{"formula": "cubic antiperovskite Ba3SnO", "lab value": "volume = 32.34 Å³/atom (diffraction)", "xc": "vdW-DF3-opt1", "volume [Å³ per atom]": 31.4}
{"formula": "CaBiAsO6", "sg": "P312, #149", "case": "(11-20) in-plane biaxial strain of +1%, no out-of-plane cell relaxation", "xc": "SG4", "mean electronic relative permittivity": 4.268, "long-wavelength refractive index (mean over directions)": 2.066}